Calculated properties

(112̄0) Cu₂Ge₂Mg₂Y surface (R3̄m, no. 166), 8.4 Å film; HSE06; calculated band-gap energy 0.0 eV
(101̄0) BaGa₄Pt₂Rh surface (R3̄m, no. 166), 4.9 Å film; HISS; calculated band-gap energy 0.0 eV
(110) ordered PbSe₀.₅Te₀.₅ surface (Pmn2₁, no. 31), 12.6 Å film; HSE06 (remark: doubtful: the cells may differ in a second way, such as a distortion that only some of them made, so their differences needn't come from the stated change); calculated band-gap energy 1.0 eV; vs measured: bulk PbSe0.5Te0.5 (alloy, Fm-3m): band gap = 0.3 eV (300 K, optical gap)
Mn2CoO6 (P-31m), sheet, 1 layer; HSE06+D3(BJ); calculated band-gap energy 2.9 eV
(001) Cu₂Pd₃ surface (P4/mmm, no. 123), 9.0 Å film; optB88-vdW; calculated band-gap energy 0.0 eV
Pt₅Rh₄, (110) slab, about 12 Å thick ({100} on the underlying cubic axes); HSE06; calculated band-gap energy 0.0 eV
(010) La₂NiO₆Ru surface (P2₁/c, no. 14), 8.5 Å film; HSE06; calculated band-gap energy 1.9 eV
(110) F₆K₂Zr surface (C2/c, no. 15), 11.3 Å film; HSE06; calculated band-gap energy 8.0 eV
GeLaPtSi (P2₁/m, no. 11); HSE06; calculated band-gap energy 0.0 eV
ScTiNi2 (P4/mmm); r²SCAN; calculated band-gap energy 0.0 eV
Ba₄Ca₅Sr₄ (I4/m, no. 87); HSE06; calculated band-gap energy 0.0 eV
(100) CuEuGa₃ surface (I4mm, no. 107), 6.3 Å film; HSE06 (remark: not the ground state); calculated band-gap energy 0.0 eV
(110) AsCu₄ surface (I4/m, no. 87), 8.2 Å film; r2SCAN+D3(BJ); calculated band-gap energy 0.0 eV
InRu₂Ta (P4/mmm, no. 123); HSE06; calculated band-gap energy 0.0 eV
(100) Al₂As₄In₃P surface (Imm2, no. 44), 6.2 Å film; GGA-PBEsol; calculated band-gap energy 0.2 eV
(100) Br₂Cl₄Cs₂Te surface (I4/mmm, no. 139), 11.3 Å film; HSE06; calculated band-gap energy 3.2 eV
YSc2Ni3, (110) film, about 9 Å thick; HSE06; calculated band-gap energy 0.0 eV
AsCuFr (C2/m, no. 12); HSE06; calculated band-gap energy 0.0 eV
OSSi (I2₁2₁2₁, no. 24); revTPSS; calculated band-gap energy 3.8 eV
(0001) Cu₃Ni₂Pt surface (R3̄m, no. 166), 12.5 Å film; PBEsol+DMFT; calculated band-gap energy 0.0 eV
Pd8AuSn2 (C2/m); HSEsol; calculated band-gap energy 0.0 eV
CoPdPt₂ (P4/mmm, no. 123); HSE06; calculated band-gap energy 0.0 eV
ClIRb (Cmcm, no. 63); DD-RSH-CAM; calculated band-gap energy 5.1 eV
(101) H₂Ra₂Te surface (I4/mmm, no. 139), 4.2 Å film; r²SCAN; calculated band-gap energy 2.4 eV